{"formula": "AlN (aluminum nitride)", "case": "two-dimensional (2D) nanosheet, under an in-plane biaxial strain of -1.6%", "xc": "HSE06", "E_vac − E_VBM [eV]": 6.15}
{"formula": "Ge2As2Te5", "sg": "P-3m1", "case": "+3% biaxial strain in the (0001) plane", "xc": "rev-vdW-DF2", "strain energy per atom [meV/atom]": 12.59, "direction-averaged in-plane stress σip (positive for tension) [GPa]": 2.346}
{"formula": "BiSrO2F", "case": "two-dimensional (2D) nanosheet", "xc": "PBEsol", "directional harmonic mean hole mass ⟨1/mh*⟩⁻¹ [m₀]": 0.445}
{"formula": "monoclinic MoTiHf2Si2", "sg": "P21/m", "case": "biaxial ε∥ = +2.4%, (010) plane", "xc": "PBE", "longest Hf–X distance (X = first-shell neighbor) [angstrom]": 3.108, "out-of-plane strain ε⊥ for the (010) orientation [%]": -2.687}
{"formula": "trigonal ordered Zn0.5Cd0.5Se", "sg": "P3m1", "case": "biaxial ε∥ = +1.2%, (0001) plane", "expt.": "unstrained Zn0.5Cd0.5Se (alloy, F-43m): band gap = 2.1 eV (experimental value quoted from Adachi's 2009 compilation)", "xc": "HSE06", "calculated minimum direct band gap [eV]": 1.679}
{"formula": "orthorhombic AlW2N3", "sg": "Immm", "case": "at 16 GPa", "xc": "PBE", "calculated E_gap [eV]": 0.00}
{"formula": "tetragonal SnTiPb2O6", "sg": "I4/m", "xc": "PBEsol", "remark": "doubtful", "directional harmonic mean hole mass ⟨1/mh*⟩⁻¹ [m₀]": 0.901}
{"formula": "orthorhombic AlNa3CSe", "sg": "Ima2", "xc": "PBEsol", "calculated E_gap [eV]": 0.52}
{"formula": "trigonal MoW2S4Se2", "sg": "P3m1", "xc": "PBE+D3(BJ)", "atomic volume [Å3/atom]": 18.1}
{"formula": "trigonal Al2PdSi2", "sg": "P-3m1", "xc": "PET-OMAD-S (machine-learned potential)", "formation energy [eV per atom]": -0.07}
{"formula": "InVO3", "sg": "Pnma", "case": "on the lattice of InCrO3", "xc": "PBEsol", "mean nearest-neighbour (NN) spacing [angstrom]": 2.006, "V-site bond length averaged over the 6 nearest neighbours [angstrom]": 1.981}
{"formula": "trigonal CoAgMgF6", "sg": "P-31c", "xc": "r²SCAN", "calculated band gap on the k-point mesh, which may exceed the true gap (0 if below 0.1 eV) [eV]": 0.28}
{"formula": "PdRuCo8", "sg": "P2/m", "case": "-3% biaxial strain in the (010) plane, other dimensions held", "xc": "r²SCAN", "mean density of states in a window of roughly ±0.2 eV centred on EF [states/eV per atom]": 0.811, "spin polarisation near the Fermi level [%]": -56.92, "maximum local spin moment [μB]": 1.974}
{"formula": "Rb12IClBr10", "sg": "C2/m", "case": "at 4.5 GPa", "xc": "r²SCAN", "atomic volume [Å3/atom]": 29.9}
{"formula": "monoclinic ZnSnSi2O6", "sg": "C2/c", "case": "biaxial ε∥ = +2.25%, (100) plane", "xc": "CHGNet 0.3.0 (machine-learned potential)", "atomic volume [Å3/atom]": 14.5}
{"formula": "orthorhombic Ti2ZrSi2Ge", "sg": "Cmmm", "case": "-0.75% [100] uniaxial strain", "xc": "rev-vdW-DF2", "atomic volume [Å3/atom]": 16.4}
{"formula": "monoclinic NbHfCN", "sg": "C2", "xc": "r²SCAN", "density ρ [g/cm³]": 10.71, "mean nearest-neighbour (NN) spacing [angstrom]": 2.220, "cell length a [angstrom]": 11.05, "unit-cell edge length b [angstrom]": 6.393, "unit cell dimension c [angstrom]": 6.390, "∠(a, c) of the conventional cell [°]": 125.2}
{"formula": "monoclinic CuAgSr4O8", "sg": "C2/m", "case": "biaxial ε∥ = -3%, (001) plane", "xc": "vdW-DF-C09", "remark": "doubtful", "mean density of states in a window of roughly ±0.4 eV centred on EF [states/eV per atom]": 0.338}
{"formula": "trigonal ordered MoS0.25Se1.75", "sg": "P3m1", "case": "biaxial ε∥ = -1%, (0001) plane", "xc": "PBE+D3(BJ)", "directional harmonic mean hole mass ⟨1/mh*⟩⁻¹ [m₀]": 1.208, "strain energy per atom [meV/atom]": 2.998, "direction-averaged in-plane stress σip (positive for tension) [GPa]": -2.366}
{"formula": "monoclinic NbHf3N4", "sg": "C2/m", "case": "+2.4% biaxial strain in (010), no Poisson relaxation", "xc": "PBEsol", "remark": "doubtful", "strain energy per atom [meV/atom]": 25.25}
{"formula": "PbGe3Se4", "sg": "Pm", "xc": "GW (G₀W₀@PBEsol)", "calculated minimum direct band gap [eV]": 1.200}
{"formula": "trigonal Al2YGe2", "sg": "P-3m1", "xc": "PBEsol", "product of resistivity and electron mean free path along the c direction [10⁻¹⁶ Ω m²]": 87.94}
{"formula": "rhombohedral ordered HgSe0.25Te0.75", "sg": "R3m", "case": "biaxial ε∥ = -4.5%, (0001) plane", "xc": "PBEsol", "atomic volume [Å3/atom]": 31.5}
{"formula": "monoclinic Ge2OF2", "sg": "C2/m", "xc": "r²SCAN", "electron effective mass m* [m₀]": 1.31}